{"compound": "CuP2O6", "space_group": "C2/c", "method": "r²SCAN", "mean atomic volume [Å3/atom]": 12.0, "experiment": "volume 11.86 Å³/atom (diffraction)"}
{"compound": "NiMo2N3", "space_group": "P63/mmc", "method": "r²SCAN", "maximum local magnetic moment [μ_B]": 1.22, "Js [T]": 0.00, "absolute spin polarisation at the Fermi level [%]": 0.00, "ferromagnetic stabilization energy relative to the lowest competing magnetic order [meV per magnetic atom]": -50}
{"compound": "Ba4Ti3TaO12", "space_group": "P4/mmm", "method": "r²SCAN", "E_form [eV atom⁻¹]": -3.37}
{"compound": "VSi3C4", "space_group": "P-43m", "method": "r²SCAN", "mean atomic volume [Å3/atom]": 10.8}
{"compound": "PtSnO", "space_group": "P21/c", "method": "r²SCAN+rVV10", "E_form [eV atom⁻¹]": -1.01}
{"compound": "Ga2RuO7", "space_group": "P21/c", "method": "r²SCAN+rVV10", "theoretical density [g cm⁻³]": 5.34, "energy relative to competing phases [meV atom⁻¹]": 49, "cohesive energy [eV atom⁻¹]": 4.68}
{"compound": "Sc2Ge5", "space_group": "R-3m", "method": "r²SCAN", "net magnetization [μB per atom]": 0.00}
{"compound": "Ac2CoN2", "space_group": "I4/mmm", "method": "PBEsol", "maximum local magnetic moment [μ_B]": 1.11, "Js [T]": 0.17, "absolute spin polarisation at the Fermi level [%]": 65, "ferromagnetic stabilization energy relative to the lowest competing magnetic order [meV per magnetic atom]": 8}
{"compound": "CoPtGa2O6", "space_group": "Pnnm", "method": "r²SCAN+U", "E_form [eV atom⁻¹]": -1.56}
{"compound": "CuSnP", "space_group": "P63/mmc", "method": "r²SCAN+rVV10", "net magnetization [μB per atom]": 0.00}
{"compound": "LaFeCoP2", "space_group": "I-4m2", "method": "PBEsol", "bulk modulus [GPa]": 139}
{"compound": "Y2BiNiO6", "space_group": "P21/c", "method": "r²SCAN+U+rVV10", "theoretical density [g cm⁻³]": 7.08, "energy relative to competing phases [meV atom⁻¹]": 30}